Task: estimate the DFT-r2SCAN result for AlN: AlN with 1 C and 2 O added, and 2 N removed, in charge state −2, structure 2636e6.
Answer: E<sub>rel</sub> (start = 0) -0.67 eV

Task: estimate the Quantum ESPRESSO (PBE) result for a 2H-SiC film 10 microns thick doped at 2 x 10^16 cm^-3 (remark: an upper limit).
Answer: decimal logarithm of the current density due to tunnelling at breakdown -20 A/cm²

Task: estimate the DFT-HSE06 result for Ag<sub>2</sub>PdTiO<sub>6</sub> [#12].
Answer: calculated smallest direct band-gap energy E<sub>g</sub>,dir 1.77 eV

Q: What does DFT-r2SCAN give for Nb<sub>5</sub>Ga<sub>4</sub> [#193]?
A: The volume is 17 A^3/atom.
Measurements on it find a volume of 16.60 Å³/atom (diffraction).

Q: What does DFT-PBEsol give for Heusler YPd<sub>2</sub>Sb?
A: The formation energy per atom is -0.9 eV per atom.

Task: estimate the r²SCAN+rVV10 result for La<sub>3</sub>AsS<sub>3</sub> [#9].
Answer: magnetic moment per atom 0.0 μB/atom

Q: What does DFT-r2SCAN give for cubic Laves phase PuNi<sub>2</sub>?
A: The magnetic moment per atom is 0.0 μB/atom.

Task: estimate the an optimally tuned hybrid (PBE-based) result for YSb2O4Cl [P4/mmm].
Answer: tuned amount of Fock exchange in the short range 22.7 % and spread of the WF selected for tuning 1.06 Å²

Q: What does DFT-r2SCAN give for K<sub>2</sub>SrBr<sub>3</sub>Cl [#26]?
A: The volume is 36 A^3/atom.

Task: estimate the DFT-r2SCAN result for Ni<sub>9</sub>Sn<sub>2</sub>Te<sub>2</sub> [#107].
Answer: volume 14 A^3/atom

Q: What does DFT-r2SCAN give for LaN [#152]?
A: The formation energy per atom is -1.5 eV per atom.
Experimentally, LaN (NaCl type, Fm-3m) has a formation enthalpy of -72 kcal/mol.

Task: estimate the DFT-r2SCAN result for NiCuZn [#65].
Answer: formation energy per atom -0.1 eV per atom